Simulation summary

Calculations on TiNb2N3 (P-6m2) (on the lattice of TiW2N3) with DFT-PBEsol yield an electronic DOS in a window of about ±0.2 eV centered on the Fermi energy of 0.373 states/eV per atom, an orientationally averaged unscreened plasma frequency of 2.852 eV, an unscreened plasma energy in the basal plane of 3.340 eV, an intraband plasma energy for polarisation parallel to the c axis of 1.448 eV, a product of resistivity and electron mean free path, averaged over directions of 19.70 10⁻¹⁶ Ω m² and a basal-plane ρλ of 14.16 10⁻¹⁶ Ω m².

Calculations on iridium oxide (IrO2) (No. 136) (at a pressure of 1.5 GPa) with DFT (LDA) yield an electronic DOS in a window of about ±0.2 eV centered on the Fermi energy of 0.448 states/eV per atom.

With DFT-PBEsol, we obtain for TiTaNbAl5 (No. 123) an electronic DOS in a window of about ±0.2 eV centered on the Fermi energy of 0.347 states/eV per atom.

With DFT (r2SCAN), we obtain for Pd2AuAgSn (No. 156) (with the lattice vectors of Pd2AuInSn) an electronic DOS in a window of about ±0.2 eV centered on the Fermi energy of 0.392 states/eV per atom, an orientationally averaged unscreened plasma frequency of 6.174 eV, an unscreened plasma energy in the basal plane of 6.630 eV, an intraband plasma energy for polarisation parallel to the c axis of 5.142 eV, a product of resistivity and electron mean free path, averaged over directions of 11.36 10⁻¹⁶ Ω m² and a basal-plane ρλ of 10.12 10⁻¹⁶ Ω m².

With DFT-PBE, we obtain for CrC2 (No. 180) an electronic DOS in a window of about ±0.2 eV centered on the Fermi energy of 0.504 states/eV per atom.

With DFT (r2SCAN), we obtain for WSiN2 (P3m1) an electronic DOS in a window of about ±0.2 eV centered on the Fermi energy of 0.081 states/eV per atom.

With DFT-PBE, we obtain for ScP (Fm-3m) (on the lattice of ScAs) an electronic DOS in a window of about ±0.2 eV centered on the Fermi energy of 0.122 states/eV per atom, a Voigt–Reuss–Hill shear modulus of 51.78 GPa, a Young's modulus (Voigt–Reuss–Hill average) of 123.3 GPa, an elastic stiffness c11 of 140.2 GPa, an elastic stiffness c12 of 29.55 GPa and an elastic stiffness c44 of 49.53 GPa.

With BLYP, we obtain for NiCuAl (No. 107) an electronic DOS in a window of about ±0.2 eV centered on the Fermi energy of 0.459 states/eV per atom and a mean Fermi velocity ⟨vF⟩ of 6.705 10⁵ m/s.

With rSCAN, we obtain for LaMg3 (Fm-3m) an electronic DOS in a window of about ±0.2 eV centered on the Fermi energy of 0.464 states/eV per atom and a mean Fermi velocity ⟨vF⟩ of 6.002 10⁵ m/s.

With DFT-PBE, we obtain for AgAl3 (No. 139) an electronic DOS in a window of about ±0.2 eV centered on the Fermi energy of 0.339 states/eV per atom and a mean Fermi velocity ⟨vF⟩ of 12.78 10⁵ m/s.

With DFT-PBEsol, we obtain for α-Ti (P63/mmc) (-3.6% biaxial strain in the (0001) plane, other dimensions held) an electronic DOS in a window of about ±0.2 eV centered on the Fermi energy of 1.018 states/eV per atom, an orientationally averaged unscreened plasma frequency of 4.023 eV, an unscreened plasma energy in the basal plane of 3.871 eV, an intraband plasma energy for polarisation parallel to the c axis of 4.311 eV, a product of resistivity and electron mean free path, averaged over directions of 11.07 10⁻¹⁶ Ω m² and a basal-plane ρλ of 12.84 10⁻¹⁶ Ω m². As measured, unstrained Ti (P63/mmc) has a plasma energy of 2.52 eV (Drude fit by eye to infrared optical constants).

Calculations on hcp magnesium with DFT (r2SCAN) yield an electronic DOS in a window of about ±0.2 eV centered on the Fermi energy of 0.335 states/eV per atom.

Calculations on LaIn3 (No. 221) with PBE+D3(BJ) yield an electronic DOS in a window of about ±0.2 eV centered on the Fermi energy of 0.528 states/eV per atom.

Calculations on BaZn (No. 221) with DFT-PBEsol yield an electronic DOS in a window of about ±0.2 eV centered on the Fermi energy of 0.727 states/eV per atom, a mean Fermi velocity ⟨vF⟩ of 6.349 10⁵ m/s, an orientationally averaged unscreened plasma frequency of 5.081 eV and a product of resistivity and electron mean free path, averaged over directions of 12.89 10⁻¹⁶ Ω m².

Calculations on titanium diboride (TiB2) (No. 191) (with the lattice vectors of VB2) with DFT-PBEsol yield an electronic DOS in a window of about ±0.2 eV centered on the Fermi energy of 0.092 states/eV per atom.

Calculations on L12 scandium trialuminide (No. 221) (at a pressure of 20 GPa) with DFT-PBEsol yield an electronic DOS in a window of about ±0.2 eV centered on the Fermi energy of 0.260 states/eV per atom, a mean Fermi velocity ⟨vF⟩ of 8.586 10⁵ m/s, a Voigt–Reuss–Hill shear modulus of 116.4 GPa, a Young's modulus (Voigt–Reuss–Hill average) of 283.0 GPa, an elastic stiffness c11 of 299.1 GPa and an elastic stiffness c12 of 98.95 GPa. Measurements on ScAl3 (L1_2, Pm-3m) at ambient pressure find a Young's modulus of 166 GPa (298 K). Measurements on ScAl3 (Pm-3m) at ambient pressure find a shear modulus of 68 GPa.

Calculations on TiNi2Al (Fm-3m) with optB88-vdW yield an electronic DOS in a window of about ±0.2 eV centered on the Fermi energy of 0.864 states/eV per atom and a mean Fermi velocity ⟨vF⟩ of 3.105 10⁵ m/s.

Calculations on NiMo (No. 221) with revPBE+SOC yield an electronic DOS in a window of about ±0.2 eV centered on the Fermi energy of 1.547 states/eV per atom and a mean Fermi velocity ⟨vF⟩ of 3.301 10⁵ m/s.

Calculations on Hf2CSn (P63/mmc) (on the lattice of Nb2CSn) with DFT-PBE yield an electronic DOS in a window of about ±0.2 eV centered on the Fermi energy of 0.318 states/eV per atom.

Calculations on indium monotelluride (InTe) (No. 225) with DFT-PBE yield an electronic DOS in a window of about ±0.2 eV centered on the Fermi energy of 0.462 states/eV per atom and a mean Fermi velocity ⟨vF⟩ of 9.964 10⁵ m/s.

Calculations on AlB2-type hafnium diboride with DFT-PBEsol yield an electronic DOS in a window of about ±0.2 eV centered on the Fermi energy of 0.100 states/eV per atom, a Voigt–Reuss–Hill shear modulus of 254.0 GPa, a Young's modulus (Voigt–Reuss–Hill average) of 575.9 GPa, an elastic stiffness c11 of 620.5 GPa, an elastic stiffness c12 of 70.27 GPa and an elastic stiffness c13 of 128.4 GPa. When it is measured, the shear modulus is 228 GPa and the Young's modulus is 581 GPa (polycrystal, 97.2% dense, micro-indentation at 3 N).

Calculations on hexagonal osmium diboride with DFT (r2SCAN) yield an electronic DOS in a window of about ±0.2 eV centered on the Fermi energy of 0.308 states/eV per atom.

With DFT-PBEsol, we obtain for LaCu2 (No. 191) an electronic DOS in a window of about ±0.2 eV centered on the Fermi energy of 0.613 states/eV per atom, a mean Fermi velocity ⟨vF⟩ of 5.371 10⁵ m/s, a Voigt–Reuss–Hill shear modulus of 19.81 GPa, a Young's modulus (Voigt–Reuss–Hill average) of 54.61 GPa, an elastic stiffness c11 of 117.7 GPa and an elastic stiffness c12 of 85.62 GPa.

With PBE+SOC, we obtain for Ta2Mo3 (R-3m) an electronic DOS in a window of about ±0.2 eV centered on the Fermi energy of 0.490 states/eV per atom.

Calculations on CuRh (P-3m1) (on the lattice of RuRh) with DFT-PBE yield an electronic DOS in a window of about ±0.2 eV centered on the Fermi energy of 1.185 states/eV per atom and a mean Fermi velocity ⟨vF⟩ of 3.153 10⁵ m/s.

With DFT (LDA), we obtain for γ-vanadium dihydride (No. 225) an electronic DOS in a window of about ±0.2 eV centered on the Fermi energy of 0.454 states/eV per atom and a mean Fermi velocity ⟨vF⟩ of 3.539 10⁵ m/s.

With DFT-PBEsol, we obtain for cubic tantalum carbide an electronic DOS in a window of about ±0.2 eV centered on the Fermi energy of 0.313 states/eV per atom, a mean Fermi velocity ⟨vF⟩ of 9.604 10⁵ m/s, an orientationally averaged unscreened plasma frequency of 8.287 eV and a product of resistivity and electron mean free path, averaged over directions of 6.963 10⁻¹⁶ Ω m². In experiments on it, the plasma energy is 7.9 eV (fit to optical phase data).

With r²SCAN+SOC, we obtain for cubic Laves phase SrPd2 an electronic DOS in a window of about ±0.2 eV centered on the Fermi energy of 0.362 states/eV per atom.

With PBEsol+SOC, we obtain for TiNb (Pm-3m) an electronic DOS in a window of about ±0.2 eV centered on the Fermi energy of 1.914 states/eV per atom and a mean Fermi velocity ⟨vF⟩ of 3.892 10⁵ m/s.

With vdW-DF-cx, we obtain for CaRh2P2 (No. 139) an electronic DOS in a window of about ±0.2 eV centered on the Fermi energy of 0.574 states/eV per atom.

With DFT (r2SCAN), we obtain for rubidium (Rb) (No. 229) (at a pressure of 2 GPa) an electronic DOS in a window of about ±0.2 eV centered on the Fermi energy of 0.825 states/eV per atom and a mean Fermi velocity ⟨vF⟩ of 7.178 10⁵ m/s.

With DFT-PBE, we obtain for vanadium diantimonide (VSb2) (No. 140) (with the lattice vectors of TiSb2) an electronic DOS in a window of about ±0.2 eV centered on the Fermi energy of 0.894 states/eV per atom, a spin polarisation in the vicinity of the Fermi level of -0.87 % and a maximum spin magnetic moment on a single atom of 0.227 μB.